Zn2Hg2Se3Te in Pm, #6, P = 2 GPa by PET-MAD-S 1.6+D3(BJ) (machine-learned potential) → volume 26.0 Å³/atom
TiHfSe4 in P-6m2 by PBE+D3(BJ) → volume 22.7 Å³/atom
WMoS3Se, sheet by DFT-LDA (remark: doubtful: it includes the strain energy of another functional's geometry) → formation energy -0.93 eV/atom
Fe5NiO8 in R-3m, #166, biaxial ε∥ = -0.5%, (0001) plane by DFT (PBE) (remark: not the ground state; doubtful) → density of states within about 0.4 eV of the Fermi level 1.317 states/eV per atom, largest spin moment on one atom 3.395 μB, energy relative to the unstrained cell 28.61 meV/atom
PTaF8 in Cmmm, #65, P = 1.5 GPa by PBE0@PBE → theoretical band gap 4.58 eV
TiTaCoAl in Pmmm, +3.38% shear strain between [001] and [100] by PW91 → density of states within about 0.2 eV of the Fermi level 1.038 states/eV per atom, mean Fermi velocity 3.377 10⁵ m/s, energy relative to the unstrained cell 2.956 meV/atom, shear stress 1.841 GPa
In2NP in R3m, #160 by DFT (PBE) → volume 21.0 Å³/atom
Fe6Co5Ni in Cmmm, #65 by r2SCAN meta-GGA → volume 11.4 Å³/atom
Pb3Zn3TeS2Se3 in P31m, #157 by DFT-LDA → formation energy -0.40 eV/atom
HfMoZr2Te8, sheet by PET-OMat-S (machine-learned potential) → formation energy -0.65 eV/atom
AgBr in F-43m by DFT (PBEsol) → Poisson's ratio (Hill average) 0.448, longitudinal speed of sound in a polycrystal 2.790 km/s, transverse speed of sound in a polycrystal 0.856 km/s, elastic Debye temperature 94.61 K; vs experimental value: AgBr (Fm-3m): Poisson's ratio = 0.401 (treated as isotropic solid), longitudinal speed of sound = 2.9 km/s, Debye temperature = 145 K (single crystal)
C in Ia-3 by DFT (PBE) → theoretical smallest direct gap 2.370 eV; vs experimental value: C (diamond, Fd-3m): smallest direct gap = 7.3 eV (298 K)
TaNbN2 in Amm2, #38, -0.5% strain applied along the [100] axis by DFT (PBE) → density of states within about 0.4 eV of the Fermi level 0.188 states/eV per atom, energy relative to the unstrained cell 0.547 meV/atom, uniaxial stress, positive in tension -2.806 GPa
WO3 in Cmcm, #63 by r2SCAN meta-GGA → mean electron effective mass 0.38 m_e; vs experimental value: WO3 (P21/c): electron mass = 0.9 m_e (298 K, approximate value)
AlBN2 in R3m, #160, biaxial ε∥ = +2%, (0001) plane by DFT (PBEsol) (remark: doubtful) → hole mass (harmonic mean over directions) 0.655 m_e
Tl2BC2 in I4/mmm, #139 by DFT (PBEsol) → bulk modulus 82 GPa
Cr3WSb4 in P2/m, #10 by MACE-MPA-0 (machine-learned potential) (remark: doubtful: it relaxed to a cell whose proportions differ from the given one's by over 8%) → bulk modulus 76 GPa
CdZnSSe in P3m1, +2.4% uniaxial strain along [0001] by HSEsol → theoretical smallest direct gap 1.447 eV; vs experimental value: Cd0.5Zn0.5S0.5Se0.5 (wurtzite, P63mc): band gap = 2.43 eV (film, 300 K, optical transmission)
Li2LaPb in Fm-3m by DFT (PBE) → bulk modulus 40 GPa
LiNiAl2 in Fm-3m, #225 by MS2 → volume 12.5 Å³/atom
fluorite-type BaF2, -0.8% strain applied along the [111] axis by DFT (PBE) → lowest optical phonon at the zone centre (negative if imaginary) 164.5 cm⁻¹, mean electronic relative permittivity 2.335; vs experimental value: unstrained BaF2 (fluorite, Fm-3m): electronic permittivity = 2.17 (298 K)
Co2NiSi6 in Fmmm, #69 by PET-OMAD-S (machine-learned potential) → volume 12.6 Å³/atom
Bi2TiInO6 in Amm2, #38 by DFT (PBEsol) → formation energy -1.73 eV/atom
Pd2Ge in P63/mmc, #194, P = 5 GPa by DFT (PBEsol) → lattice constant a 4.242 Å, lattice constant c 5.487 Å, density 11.09 g/cm³, mean distance to the nearest neighbour 2.547 Å, shortest distance from Ge to its first shell of neighbours 2.449 Å, longest distance from Ge to its first shell of neighbours 2.807 Å; vs experimental value: Pd2Ge (Fe2P type, P-62m) at ambient pressure: density = 10.69 g/cm³ (X-ray density)
baddeleyite-type TiO2 in P21/c, #14, [001]–[010] shear strain: +4.5% by r2SCAN meta-GGA → energy relative to the unstrained cell 4.438 meV/atom, shear stress 3.189 GPa
Ru4Pt2NiAl7 in P4mm, #99, P = 8 GPa by DFT (PBEsol) → density of states within about 0.4 eV of the Fermi level 0.428 states/eV per atom
CoIrAl2 in Fm-3m, #225 by DFT (PBE) → theoretical band gap 0.00 eV
Sn5Si7 in Cm, #8 by DFT (PBEsol) → volume 25.5 Å³/atom
Ca6SnBiN2 in Fm-3m, #225 by DFT (PBEsol) → formation energy -1.00 eV/atom
BiCuSeO in P4/nmm, #129 by DFT (PBE) → volume 17.8 Å³/atom
Zn2AsBr in R3m by r2SCAN meta-GGA → formation energy -0.50 eV/atom
Hf3Se5Te, sheet by DFT (PBE) → lattice constant a 6.588 Å, mean distance to the nearest neighbour 2.705 Å, height between the outermost atoms 3.410 Å, shortest distance from Se to its first shell of neighbours 2.679 Å, longest distance from Se to its first shell of neighbours 2.686 Å